Q: What does HSE06@PBE give for the (0001) surface of beta-Ge3N4 (P63/m) (7.8 Å film)?
A: The calculated minimum direct band gap is 1.769 eV.

Q: What does r2SCAN+D3(BJ)-ATM give for the (100) surface of SrHfO3 (Pnma) (11.6 Å film)?
A: The calculated minimum direct band gap is 4.242 eV.
As measured, SrHfO3 (Pnma) has a band gap of 6.1 eV (film, spectroscopic ellipsometry).

Task: estimate the HSE06 result for the (0001) surface of hexagonal Na3Bi (P63/mmc) (4.8 Å film).
Answer: calculated minimum direct band gap 0.581 eV
Experiment gives Na3Bi (P63/mmc) a band gap of 0.36 eV (film, 1 layer, 5 K, scanning tunnelling spectroscopy).

Q: What does MS2 give for a nanosheet of beta-GaSe (number of layers: 3)?
A: The calculated minimum direct band gap is 1.719 eV.
Measurements on bulk GaSe (P63/mmc) find a smallest direct gap of 1.97 eV (powder, diffuse reflectance).